Computed values

tetragonal VZrTa2N4 [P4mm, no. 99] by GGA-PBEsol (remark: not the ground state; doubtful; without LO-TO splitting) → highest-frequency Γ mode without LO–TO splitting 682 1/cm
ceria (CeO2), -1.5% equibiaxial strain in (110) by SevenNet-l3i5 (machine-learned potential) → atomic volume 13.4 Å^3/atom [experiment: unstrained CeO2 (Fm-3m): volume = 13.18 Å³/atom (298 K, diffraction)]
Rh3Cu6InSn2 [C2/m], +3% shear strain between [010] and [100] by PET-OMat-S (machine-learned potential) (remark: without LO-TO splitting) → highest-frequency Γ mode without LO–TO splitting 232 1/cm
Cd4SSe3 [R3m] by r2SCAN meta-GGA → atomic volume 28.0 Å^3/atom
Ba3Sb2S4Te2 [R-3m] by r²SCAN+rVV10 → CBM effective mass 0.23 m_e
orthorhombic InLuLaF7 [Amm2, no. 38] by WC → calculated direct band gap 4.517 eV
cubic Y3MgN [Pm-3m, no. 221] by HSE06 hybrid DFT → atomic volume 23.2 Å^3/atom
Zn6S5Se [R3m] by DD-PBE0 → calculated direct band gap 2.914 eV
orthorhombic AgPt2Ir [Pmmm, no. 47] by GGA-PBEsol → calculated band-gap energy 0.00 eV
tetragonal ScCeSi [I4/mmm, no. 139], -3% equibiaxial strain in (001) by GGA-PBEsol (remark: without LO-TO splitting) → highest-frequency Γ mode without LO–TO splitting 292 1/cm
orthorhombic GaLiF4 [Cmmm, no. 65] by GGA-PBEsol → polycrystalline shear wave velocity 2.953 km s⁻¹, Debye temperature from elastic constants 444.3 K
tetragonal AlTiC2 [P4/mmm, no. 123] by SevenNet-0 (machine-learned potential) → shear modulus (VRH average) 125.3 GPa, E_VRH 326.2 GPa, elastic stiffness c11 437.6 GPa, elastic stiffness c12 186.6 GPa, elastic stiffness c13 186.3 GPa, elastic stiffness c33 473.0 GPa